Computed values

Co3RuGeSi3 [R3, #146], biaxial ε∥ = +1.5%, (0001) plane by GGA-PBEsol (remark: doubtful) → average in-plane normal stress (+ tensile, − compressive) 5.217 GPa
ordered Mg0.25Zn0.75O [P3m1, #156], under uniaxial strain of +4.5% in the [0001] direction by DFT-LDA → mean atomic volume 11.8 Å³ per atom
Sc2YN3 [I4/mmm, #139] by HSEsol → calculated minimum direct band gap 1.253 eV
ZnGeN2 [R-3m, #166], +1.5% equibiaxial strain in (10-10), other strain components zero by GGA-PBEsol (remark: without LO-TO splitting) → highest phonon wavenumber at q = 0 (without LO–TO splitting) 602 cm⁻¹; vs lab value: unstrained ZnGeN2 (Pna21): highest zone-centre phonon 785.9 cm⁻¹ (single crystal, polarized micro-Raman)